LaRhSb (Pnma): theory against experiment

Band gap
- experiment: 0 eV (a metal, no gap)
- calculated, GGA-PBE: 0.00 eV
- calculated, r²SCAN+rVV10: 0.00 eV
- calculated, r²SCAN: 0.00 eV

Debye temperature
- experiment: 252 K (orthorhombic TiNiSi-type, calorimetric, heat capacity)
- calculated, r²SCAN: 246 K